{"compound": "Ti6SiS14", "space_group": "R-3, no. 148", "method": "HSE06+D3", "computed bandgap [eV]": 0.73}
{"compound": "BeMg9", "space_group": "Pmmn, no. 59", "method": "DFT-r2SCAN", "computed bandgap [eV]": 0.00}
{"compound": "Bi2SrO4", "space_group": "C2/m, no. 12", "method": "DFT-HSE06", "computed bandgap [eV]": 3.73}
{"compound": "CdBiO2I", "space_group": "Cmcm, no. 63", "method": "DFT-HSE06", "computed bandgap [eV]": 2.37, "measured": "CdBiO2I (alloy, I4/mmm): band gap 2.52 eV (nanostructure, optical absorption edge)"}
{"compound": "Ba3TeS2", "space_group": "P-3m1", "method": "r2SCAN+rVV10", "computed bandgap [eV]": 1.82}
{"compound": "RuCo14Sr8LiO32", "space_group": "Pm, no. 6", "method": "HSEsol", "computed bandgap [eV]": 1.29}
{"compound": "Hf6TiN8", "space_group": "P63mc", "method": "DFT-r2SCAN", "computed bandgap [eV]": 0.00}
{"compound": "Ti2CaSrO6", "space_group": "Pmn21, no. 31", "method": "DFT-HSE06", "computed bandgap [eV]": 3.82}